Calculated properties

K1 Se2 Yb1 (space group P6$_{3}$/mmc, hexagonal) was studied in SevenNet-0 (machine-learned potential) (remark: doubtful: it relaxed to a cell whose proportions differ from the given one's by over 8%), where its formation enthalpy equals -1.32 eV atom⁻¹. Within vdW-DF3-opt1, Ca2 Cd1 P2 Zn1 (space group P2/m, monoclinic) (2 + 2 superlattice) (remark: doubtful: it includes the strain energy of another functional's geometry) is found to have a formation enthalpy of -0.77 eV atom⁻¹. Ba2 Cu1 Pt1 Sb2 (space group P$\bar{6}$m2, hexagonal) was studied in PBEsol, where its formation enthalpy equals -0.83 eV atom⁻¹. Within HSE06, LaAu4In (space group F-43m) is found to have a formation enthalpy of -0.53 eV atom⁻¹. Within r2SCAN, Co1 Ir4 Ni2 Pt1 (space group P$\bar{4}$m2, tetragonal) (2 + 2 superlattice) is found to have a density of states within about 0.4 eV of the Fermi energy of 1.190 states/eV per atom. Ag1 Pd2 Zn1 (space group P4/mmm, tetragonal) was studied in MACE-MPA-0 (machine-learned potential), where its arithmetic mean of the Voigt and Reuss shear moduli equals 43.60 GPa, its Hill-averaged Young's modulus equals 116.7 GPa, its elastic constant C$_{11}$ equals 169.7 GPa, its elastic constant C$_{12}$ equals 80.78 GPa, its elastic constant C$_{13}$ equals 109.4 GPa and its elastic constant C$_{33}$ equals 141.2 GPa. VCuAl (space group P4/nmm) was studied in PBEsol, where its volume per atom equals 13.2 A^3/atom. Within SCAN, a two-dimensional (2D) nanosheet of ordered AgBr$_{0.5}$I$_{0.5}$ (two layers, parallel, I over a hollow) (remark: doubtful) is found to have a conduction band minimum below the vacuum level of 4.76 eV. Ta1 Ti1 (space group P4/mmm, tetragonal) (3 + 3 superlattice) was studied in MS-B86bl, where its density of states within about 0.4 eV of the Fermi energy equals 1.754 states/eV per atom. wolframite-type GaNbO$_{4}$ was studied in HSE06, where its mean interatomic distance between gallium and its 6 nearest neighbouring atoms equals 1.995 Å. Pd1 V5 (space group P4/mmm, tetragonal) was studied in PBEsol, where its reflectivity at 589 nm equals 56.80 % and its n(193 nm) equals 1.007. HfLi2AgAuHg (space group Pc) (2 + 2 superlattice) was studied in HSE06, where its density of states within about 0.4 eV of the Fermi energy equals 0.315 states/eV per atom. In the lab, GaN (F-43m) shows a band gap of 3.23 eV (zincblende, direct, modulated photoreflectance). Within DD-r²SCANH, zinc-blende GaN is found to have a theoretical electronic band gap of 3.34 eV. ordered Mg$_{0.5}$Cd$_{0.5}$Se (space group C2/m, monoclinic) was studied in MACE-MPA-0 (machine-learned potential), where its volume per atom equals 22.4 A^3/atom. Ir1 P1 Ta1 (space group Pnma, orthorhombic) was studied in r2SCAN, where its volume per atom equals 14.4 A^3/atom. ordered Ti$_{0.75}$Hf$_{0.25}$ (space group P6$_{3}$/mmc, hexagonal) was studied in vdW-DF3-opt1 (remark: doubtful: it includes the strain energy of another functional's geometry), where its formation enthalpy equals 0.02 eV atom⁻¹. Within PET-OMat-S (machine-learned potential), Bi1 Co1 In1 Ni1 (space group Pmn2$_{1}$, orthorhombic) is found to have a compression modulus of 91 GPa. Al1 Ga1 Sn4 Y4 (space group Pmmm, orthorhombic) (1 + 1 superlattice) was studied in PET-OMat-S (machine-learned potential), where its compression modulus equals 62 GPa. Within PET-OMat-S (machine-learned potential), Br3 Cs2 I3 Mo1 (space group P3m1, trigonal) (1 + 1 superlattice) is found to have an arithmetic mean of the Voigt and Reuss shear moduli of 2.25 GPa, a Hill-averaged Young's modulus of 6.01 GPa, a maximum phonon frequency at Γ (simulation cell) of 204.4 cm⁻¹, a Poisson's ratio (Voigt–Reuss–Hill average) of 0.337, a v$_{L}$ (polycrystal) of 1.473 km/s and an aggregate shear-wave velocity V$_{S}$ of 0.731 km/s. Cu4 Pd3 Pt3 (space group P2/m, monoclinic) (1 + 1 superlattice) was studied in r2SCAN, where its mean interatomic distance between palladium and its 12 nearest neighbouring atoms equals 2.735 Å and its mean interatomic distance between platinum and its 12 nearest neighbouring atoms equals 2.735 Å. Al2 As1 P2 Sb1 Tl2 (space group Pm, monoclinic) (2 + 2 superlattice) was studied in PET-OMat-S+D3(BJ) (machine-learned potential), where its formation enthalpy equals -0.01 eV atom⁻¹. Experiment gives VB (Cmcm) a volume of 9.16 Å³/atom (295 K, diffraction). Within r2SCAN, CrB-type VB (space group Cmcm, orthorhombic) is found to have a volume per atom of 9.0 A^3/atom. Within rigid-ion Morse (force field), Ca1 Mg1 O6 Sn2 (space group Amm2, orthorhombic) (1 + 1 superlattice) is found to have a volume per atom of 11.6 A^3/atom. Ag2 Cu1 Mg1 Sc4 (space group Amm2, orthorhombic) (1 + 1 superlattice) was studied in MACE-MPA-0 (machine-learned potential), where its arithmetic mean of the Voigt and Reuss shear moduli equals 29.08 GPa, its Hill-averaged Young's modulus equals 75.70 GPa, its maximum phonon frequency at Γ (simulation cell) equals 265.0 cm⁻¹, its Poisson's ratio (Voigt–Reuss–Hill average) equals 0.302, its v$_{L}$ (polycrystal) equals 4.533 km/s and its aggregate shear-wave velocity V$_{S}$ equals 2.415 km/s.